With HSE06, we obtain for Li2SiF6 in R3 a calculated electronic band gap of 11.02 eV.
With PBE, we obtain for calcite-type InBO3 a density of 5.30 g cm⁻³, an energy relative to competing phases of -63 meV/atom and a cohesive energy of 5.61 eV atom⁻¹.
Calculations on Hf2Br3Cl3 in P-62m with r2SCAN+rVV10 yield an atomic volume of 28.3 Å³/atom.
Calculations on CuP2O6 in I4122 with PBEsol yield an E_form of -1.81 eV atom⁻¹.
With r2SCAN, we obtain for LiNiRhCl6 in R3 (remark: the magnetic order is undecided) a maximum local magnetic moment of 1.60 Bohr magnetons, a saturation magnetisation μ_0M_s of 0.12 T and an energy change from FM to the most stable non-FM ordering of 0.0 meV per magnetic atom.
Calculations on LiAlS2 in Pna21 with DD-r2SCANH yield a DD-r²SCANH direct–fundamental gap difference Eg,dir − Eg of 0.12 eV.
Calculations on Be7NiB in R3m with r2SCAN yield an E_form of 0.06 eV atom⁻¹.
Calculations on TaTiBa2O6 in Fm-3m with r2SCAN (remark: the magnetic order is undecided) yield a maximum local magnetic moment of 0.40 Bohr magnetons, a saturation magnetisation μ_0M_s of 0.07 T, a magnitude of the spin polarisation P at the Fermi energy of 26 % and an energy change from FM to the most stable non-FM ordering of 1 meV per magnetic atom.
Calculations on WLuBa2O6 in Fm-3m with HSE06 yield a calculated smallest direct band-gap energy Eg,dir of 1.22 eV.
Calculations on PdFeAgF6 in P312 with r2SCAN+U (remark: the magnetic order is undecided) yield a maximum local magnetic moment of 4.07 Bohr magnetons, a saturation magnetisation μ_0M_s of 0.00 T and an energy change from FM to the most stable non-FM ordering of -8 meV per magnetic atom.
Calculations on VCrFeO7 in R3 with PBE+U yield a net spin moment of 0.00 μ_B/atom.
Calculations on CrSrSb in P4/nmm with r2SCAN yield an E_form of -0.70 eV atom⁻¹.
Calculations on La5S8I15 in P1 with r2SCAN yield a density of 3.81 g cm⁻³, an energy relative to competing phases of 21 meV/atom and a cohesive energy of 3.47 eV atom⁻¹.
Calculations on YLuRb2O4 in P-3m1 with HSE06 with spin-orbit coupling yield an Eg,dir − Eg (HSE06+SOC) of 0.00 eV and a decrease in the HSE06 bandgap on including SOC of 0.05 eV.
With r2SCAN, we obtain for U3BaCs4O12 in I-4m2 an E_form of -2.97 eV atom⁻¹.
Calculations on CoKO2 in P4/nmm with r2SCAN+U+rVV10 yield an atomic volume of 14.1 Å³/atom. Experiment gives CoKO2 (P4/nmm) a volume of 14.36 Å³/atom (diffraction).